At the SCAN level, W3NbSi8 (Pmmm) shows a V/N of 14 Å³/atom.
At the rev-vdW-DF2 level, TaSi2 (Cmcm) shows a V/N of 15 Å³/atom. As measured, TaSi2 (P6422) has a volume of 14.47 Å³/atom (diffraction).
At the HSE06 level, Mo2SSe2Te (P3m1) (remark: doubtful: it includes the strain energy of another functional's geometry) shows an E_form of -0.4 eV per atom.
According to r2SCAN, Hg2Rh3Sb (P-3m1) has an E_form of -0.1 eV per atom.
At the LDA level, CdAgCuGeS2Te2 (P1) shows an E_form of -0.2 eV per atom.
According to PET-OMat-S (machine-learned potential), InSc2N3 (P-3m1) (+1% uniaxial strain parallel to [0001]) has a V/N of 12 Å³/atom.
According to r2SCAN, ordered Mg0.5Cd0.25Zn0.25Se0.5S0.5 (Cm) has a static dielectric constant ε0 of 8.
According to rVV10, Tl4H4TeSe3 (P1) has an E_form of 0.0 eV per atom.